Simulation summary

- Co2PtPd in Pmmm: WC theoretical band gap 0.00 eV
- NbS3-I in P-1, +0.8% biaxial strain in the (001) plane: GFN1-xTB (tight binding) theoretical band gap 0.51 eV; vs experimental value: unstrained NbS3 (P-1): band gap = 1.0 eV (photoconduction edge)
- Pb4N2BrI in R-3m: r2SCAN-L theoretical band gap 0.00 eV
- cubic AuRhSnTi in F-43m, No. 216, same cell size and shape as TiRhCuSn: LDA theoretical band gap 0.00 eV
- AgGaSe2 in P3m1: MS2 theoretical band gap 0.21 eV; vs experimental value: AgGaSe2 (chalcopyrite, I-42d): band gap = 1.8 eV (298 K, direct)
- tetragonal BaCdGa2Pt in I-4m2, No. 119: BLYP theoretical band gap 0.00 eV
- tetragonal BaMn2Si2 in I4/mmm, No. 139: HSE12 (remark: doubtful: it relaxed to a cell whose proportions differ from the given one's by over 8%) theoretical band gap 0.00 eV
- AuTl in Pnma: HSE06 theoretical band gap 0.00 eV; vs experimental value: AuTl (phase not stated): band gap = 0 eV (a metal, no gap)
- tetragonal CdPbTe2 in P4/mmm, No. 123: LDA theoretical band gap 0.00 eV
- rhombohedral CrSb2Se6 in R3, No. 146: HSE06 theoretical band gap 0.00 eV
- vysotskite (PdS) in P42/m, +2.4% uniaxial strain along [100]: HSE06 theoretical band gap 0.84 eV; vs experimental value: unstrained PdS (P42/m): optical gap = 1.6 eV (at an unstated temperature)
- tetragonal Ge2Ni in I4/mmm, No. 139: PBEsol+DMFT theoretical band gap 0.00 eV
- Au2Pb3 in P63/mmc, +1% biaxial strain in the (0001) plane, other dimensions held: HSE06 theoretical band gap 0.00 eV
- orthorhombic GeHfRu in Pnma, No. 62, ε_biax = -0.5% in the (100) plane: r2SCAN+SOC theoretical band gap 0.00 eV
- tetragonal Al3Co2Mo in P4/mmm, No. 123: LDA theoretical band gap 0.00 eV
- orthorhombic CaZn in Pnma, No. 62: HSE06 theoretical band gap 0.00 eV
- monoclinic ordered Ag2HgSnSe0.5S1.5Te2 in Cm, No. 8: PBEsol+D3 theoretical band gap 0.00 eV
- monoclinic ordered Al0.75Ga0.25GeSe in C2/m, No. 12: r2SCAN+D3(BJ) theoretical band gap 0.89 eV
- hexagonal AgC2Zr3 in P63/mmc, No. 194, same cell size and shape as CdZr3C2: r²SCAN theoretical band gap 0.00 eV
- CdSe in R-3m, on the lattice of CdTe: PBEsol+D3(BJ) theoretical band gap 0.50 eV; vs experimental value: unstrained CdSe (phase not stated): band gap = 1.74 eV (bulk, direct)
- hexagonal AgCuSe in P63/mmc, No. 194: HSE06 theoretical band gap 0.00 eV
- orthorhombic As2In3P in Immm, No. 71: HSE06 theoretical band gap 0.00 eV; vs experimental value: As2In3P (alloy, F-43m): band gap = 0.7 eV (0 K, transmission edge and photoluminescence)
- orthorhombic InSb in Cmcm, No. 63: HSE06 theoretical band gap 0.00 eV; vs experimental value: InSb (zincblende, F-43m): band gap = 0.17 eV (300 K)
- triclinic BC2Sc2W2 in P1, No. 1, ε_biax = +0.8% in the (001) plane: HSE06 theoretical band gap 0.00 eV